Calculated properties

We ran r2SCAN+SOC on Fe1 I1 O6 Sr1 in P312 and found that its orbital magnetic moment of iron with spins along [−0.02 0 1] is 0.016 μB and its orbital magnetic moment of iron with spins along [1 0 0.02] is 0.015 μB. We ran r2SCAN+rVV10 on cubic Sc4C3 (110) with a tetragonal InGaAs2 (100) [zincblende (110)] overlayer and found that its work of separation W_sep is 2.01 J/m². We ran r2SCAN+SOC on ordered Mg0.2Zn0.8O in P3m1 and found that its undoped c-axis Seebeck coefficient at 900 K is -783 μV K⁻¹. We ran G0W0@r2SCAN, plus r2SCAN's shift by spin-orbit coupling on Cs1 Cu1 S3 Zr1 in Cmcm (geometry: r2SCAN) and found that its calculated band-gap energy is 1.73 eV. Experimentally, Cs1 Cu1 S3 Zr1 (Cmcm) has a band gap of 1.42 eV (diffuse reflectance). We ran r2SCAN+rVV10 on FrAuBr3 in I4/mmm and found that its asymmetry parameter of the electric field gradient at Fr is 0.00. We ran r2SCAN+rVV10 on Au1 Ba4 Zn1 in P4/mmm and found that its magnitude of C_Q(Zn) is 3.44 MHz and its frequency of the uppermost Zn NQR line is 1.03 MHz. When H5 Mn1 Rb2 in P4/mmm (absolute temperature 300 K) is calculated with r2SCAN, the lattice thermal conductivity κ_L in the a direction is 2.3 W/m-K, the b-axis lattice thermal conductivity is 2.3 W/m-K and the c-axis lattice thermal conductivity is 2.9 W/m-K. We ran r2SCAN+rVV10 with HSE06 band edges on the tetragonal PdSe (001)/tetragonal Cu2ZnGeSe4 (001) heterojunction (remark: this method missed its lab check) and found that its valence band offset E_v(PdSe) − E_v(Cu2ZnGeSe4) is -0.19 eV and its conduction band offset E_c(PdSe) − E_c(Cu2ZnGeSe4) is -0.07 eV.